First-principles data

HgCaO2 (space group No. 166); r²SCAN; mean atomic volume: 17 Å3/atom
CrFeNaO5 (space group No. 15); r²SCAN; mean atomic volume: 12 Å3/atom
Li3V2O5 (space group P-1); r2SCAN+U; mean atomic volume: 9 Å3/atom
CoOsAs4 (space group P2/m); r²SCAN; mean atomic volume: 16 Å3/atom
RbCsO (space group No. 216); r²SCAN; mean atomic volume: 28 Å3/atom
Co3Se4 (space group No. 12); GGA-PBE; mean atomic volume: 16 Å3/atom [measured: volume = 16.40 Å³/atom (diffraction)]
NbTiO4 (space group No. 65); GGA-PBE; mean atomic volume: 11 Å3/atom
GaNaK2P2 (space group No. 72); rev-vdW-DF2; mean atomic volume: 25 Å3/atom [measured: volume = 25.56 Å³/atom (diffraction)]
Ba4LiB3N6 (space group No. 229); r²SCAN; mean atomic volume: 17 Å3/atom
N2S5Cl8O4 (space group No. 5); r2SCAN+D4; mean atomic volume: 21 Å3/atom
AlSiTe3 (space group P-31m); r2SCAN+rVV10; mean atomic volume: 29 Å3/atom
LaSr2SbO6 (space group No. 148); r2SCANh; mean atomic volume: 15 Å3/atom
NiFeCrO4 (space group Imma); r²SCAN; mean atomic volume: 10 Å3/atom
BeSc2Si2 (space group No. 127); GGA-PBE; mean atomic volume: 16 Å3/atom
YHBr2 (space group No. 194); r2SCAN+rVV10; mean atomic volume: 22 Å3/atom
MnOs (space group P63/mmc); GGA-PBE; mean atomic volume: 13 Å3/atom